Calculated properties

According to rev-vdW-DF2, CdI2 (space group R-3m) has a bulk modulus K of 17 GPa. When CdI2 (phase not stated) is measured, the bulk modulus is 17.4 GPa.
According to PBEsol, L12 Rh₃V has a bulk modulus K of 288 GPa.
According to LDA, ordered In₀.₅Ga₀.₅As₀.₅Sb₀.₅ (space group Pmm2) has a bulk modulus K of 57 GPa.
According to PET-OMat-S (machine-learned potential), TaAlC₂ (space group P3m1) has a bulk modulus K of 171 GPa.
According to rigid-ion Morse (force field), ZnMnO₂ (space group P3m1) (remark: not the ground state) has a bulk modulus K of 112 GPa.
At the PET-OMAD-S (machine-learned potential) level, NbTiGe₄ (space group Amm2) shows a bulk modulus K of 123 GPa.
According to MACE-MPA-0 (machine-learned potential), HfTiFe2H2 (space group Amm2) has a bulk modulus K of 156 GPa.
According to SevenNet-l3i5 (machine-learned potential), SnInAg (space group P3m1) has a bulk modulus K of 50 GPa.
At the RPBE+D3 level, wurtzite AlSb shows a bulk modulus K of 53 GPa. As measured, AlSb (4-coordinated, F-43m) has a bulk modulus of 57.3 GPa.
According to LDA, Au (space group Fm-3m) has a bulk modulus K of 195 GPa. Experimentally, it has a bulk modulus of 173.2 GPa (300 K).
According to MACE-MPA-0 (machine-learned potential), InGaP2 (space group P-4m2) (on the lattice of InGaAs2) has a bulk modulus K of 40 GPa.
At the PBEsol level, CsCl-type PdAl shows a bulk modulus K of 171 GPa.
At the MACE-MPA-0 (machine-learned potential) level, SiC (space group F-43m) (on the lattice of GeC) shows a bulk modulus K of 99 GPa. Experiment gives unstrained SiC (zinc-blende (B3, 3C), F-43m) a bulk modulus of 221 GPa (powder, 300 K, in situ synchrotron XRD).
According to LDA, NaCl-type InP has a bulk modulus K of 89 GPa. As measured, it has a bulk modulus of 130 GPa (NaCl, high-pressure phase, extrapolated to zero pressure, ADXD).
According to PBEsol, In₂LaN₃ (space group P-3m1) has a bulk modulus K of 152 GPa.
At the MACE-MPA-0 (machine-learned potential) level, double perovskite ReSr₂LiO₆ (space group Fm-3m) shows a bulk modulus K of 93 GPa.